| Crystal | Symmetry | System | measured | Functional | Remark | Result |
|---|---|---|---|---|---|---|
| Nb | No. 229 | - | volume = 18.56 Å³/atom (diffraction) | MEAM (force field) | - | volume 18 Å³ per atom |
| Sb2Te3 | R-3m | +0.75% uniaxial strain along [11-20] | - | PET-OMAD-S+D3(BJ) (machine-learned potential) | - | lowest optical phonon at the zone centre (negative if imaginary) 57.68 cm⁻¹ |
| ordered Ge0.5Si0.5O2 | No. 113 | +2% biaxial strain parallel to (001) | - | DFT (PBEsol) | - | hole mass (harmonic mean over directions) 1.332 m_e; energy relative to the unstrained cell 8.133 meV/atom; mean in-plane stress, positive in tension 7.622 GPa |
| PbSnSTe | No. 59 | +2.4% [001] uniaxial strain, lateral dimensions fixed | - | PET-OMat-S (machine-learned potential) | without LO-TO splitting | top optical phonon 163 cm⁻¹ |
| Sr2HfSnO6 | No. 127 | - | - | DFT (PBEsol) | - | mean electron mass 0.37 electron masses |
| layered perovskite KLaTiO4 | - | +1.6% biaxial strain parallel to (001) | - | r2SCAN meta-GGA | - | mean electron mass 0.88 electron masses |
| P | No. 64 | under 2 GPa pressure | - | DFT-LDA | - | density of states within about 0.2 eV of the Fermi level 0.120 states/eV per atom |
| ordered Mg0.5Hg0.5Se0.5Te0.5 | No. 25 | - | - | DFT (PBEsol) | - | volume 30 Å³ per atom |
| ordered Sn0.375Si0.125Ge0.5 | No. 215 | -0.8% biaxial strain parallel to (001) | - | DFT (PBEsol) | - | density of states within about 0.2 eV of the Fermi level 0.041 states/eV per atom |
| Na4SrS2F2 | P4/mmm | - | - | r2SCAN+D3(BJ) | doubtful | hole mass (harmonic mean over directions) 1.892 m_e |
| GaAlN2 | P3m1 | P3m1 order with 17% unlike pairs | - | PBE+D4 | doubtful: it includes the strain energy of another functional's geometry | energy of formation -1.1 eV per atom |
| Co7Cu3 | No. 38 | under uniaxial strain of -2% in the [010] direction | - | DFT (PBEsol) | - | longest distance from Co to its first shell of neighbours 2.566 Å; mean transverse strain 0.593 % |
| CsCl-type MgSc | - | - | - | MS2 | - | density of states within about 0.2 eV of the Fermi level 1.050 states/eV per atom; mean Fermi velocity 3.704 10⁵ m/s |
| VS2 | - | atomically thin sheet, -0.75% uniaxial strain along the shortest lattice vector | - | DFT (PBEsol) | - | work function 6.0 eV |
| ordered Ge0.3Si0.7 | No. 44 | - | - | PET-OMAD-S (machine-learned potential) | - | volume 21 Å³ per atom |
| Sn2Si3Ge5 | R3m | -1.5% uniaxial strain along [0001] | - | DFT (PBE) | - | mean transverse strain 0.274 % |
| ordered Cd0.25Hg0.75S0.75Te0.25 | No. 25 | - | - | DFT (PBEsol) | - | calculated band gap 0.0 eV |
| ferroelectric LiNbO3 | - | - | formation enthalpy = -1365.2 kJ/mol (hexagonal, 298 K) | vdW-DF-cx | doubtful: it includes the strain energy of another functional's geometry | energy of formation -2.8 eV per atom |
| VTi2ZrN4 | P2/m | -1% biaxial strain in the (010) plane | - | DFT (PBEsol) | - | longest distance from Ti to its first shell of neighbours 2.140 Å; strain normal to the (010) plane 0.682 % |
| AsI3 | No. 148 | under 0.5 GPa pressure | AsI3 (BiI3 type, rhombohedral, R-3) at ambient pressure: a = 7.187, c = 21.39 Å (hexagonal axes); AsI3 (hexagonal, R-3) at ambient pressure: density = 4.73 g/cm³ (298 K) | r2SCAN+D3(BJ) | - | lattice constant a 7.095 Å; lattice constant c 20.07 Å; density 5.188 g/cm³ |
| In4AlPAs4 | Cm | -2% biaxial strain in the (010) plane | - | DFT (PBEsol) | - | calculated smallest direct gap 0.246 eV |
| ScGa2AlO6 | R3 | - | - | BLYP | - | calculated smallest direct gap 3.448 eV |
| Cs2RbAsBr6 | No. 225 | +0.5% biaxial strain parallel to (001) | - | r2SCAN meta-GGA | - | mean electron mass 0.53 electron masses |
| NaHZnP2O7 | No. 2 | - | - | DFT (PBE) | - | longest distance from Na to its first shell of neighbours 2.830 Å |